At the MS1 level, C14 TiCr2 (-3% (0001) biaxial strain) shows a volume of 12.7 Å³/atom. As measured, unstrained TiCr2 (P63/mmc) has a volume of 14.05 Å³/atom (diffraction).

According to DFT (r2SCAN), TiCo3Al5 (Imm2) has a volume of 14.8 Å³/atom.

At the DFT-PBEsol level, Cr3Rh4 (I4/mmm) (+1.5% biaxial strain in the (001) plane) shows a volume of 12.8 Å³/atom.

According to DFT (r2SCAN), Ca2HfNb3Ir4 (C222) (pressurized to 6 GPa) has a volume of 20.2 Å³/atom.

At the MACE-MPA-0 (machine-learned potential) level, anticotunnite Mg2Si (pressurized to 8 GPa) shows a volume of 17.5 Å³/atom. In the lab, Mg2Si (Fm-3m) at ambient pressure shows a volume of 21.34 Å³/atom (diffraction).

At the optB86b-vdW level, ZnBe2S3 (Cc) shows a volume of 16.0 Å³/atom.

According to rigid-ion Morse (force field), ordered Ti0.5Zr0.5O2 (C2/m) has a volume of 13.5 Å³/atom.

According to rev-vdW-DF2, NbS2 (P63/mmc) has a volume of 18.8 Å³/atom.